First-principles data

Within r²SCAN, LiTaRuSi in F-43m is found to have a calculated E<sub>g</sub> (direct) of 1.862 eV.
BiSbAlS<sub>4</sub>Br in Cm was studied in r2SCAN+D3(BJ)-ATM, where its calculated E<sub>g</sub> (direct) equals 1.938 eV.
CaAuO<sub>2</sub> in C2/m was studied in SCAN0, where its calculated E<sub>g</sub> (direct) equals 3.325 eV.
Within GW (G0W0@r2SCAN), BSe in R-3m (+1.6% (0001) biaxial strain) is found to have a calculated E<sub>g</sub> (direct) of 4.047 eV.
Within TASK, 2H-MoTe<sub>2</sub> (-0.5% uniaxial deformation along [11-20]) is found to have a calculated E<sub>g</sub> (direct) of 1.146 eV. When unstrained MoTe2 (P63/mmc) is measured, the smallest direct gap is 1.03 eV (room-temperature photoluminescence).
GeSb<sub>4</sub>Se<sub>7</sub> in P-3m1 (+3% shear deformation between [1-100] and [0001]) was studied in optPBE-vdW, where its calculated E<sub>g</sub> (direct) equals 0.162 eV.
GaAl<sub>4</sub>AsSb<sub>4</sub> in R3m was studied in HSE06, where its calculated E<sub>g</sub> (direct) equals 0.473 eV and its hole effective mass (harmonic mean over directions) equals 0.172 m_e.
Mg<sub>2</sub>GeO<sub>4</sub> in Imma (at the lattice parameters of Mg<sub>2</sub>SiO<sub>4</sub>) was studied in PBEsol, where its calculated E<sub>g</sub> (direct) equals 3.341 eV. In the lab, Mg2GeO4 (spinel, Fd-3m) shows an optical gap of 5.1 eV (film, spectroscopic ellipsometry).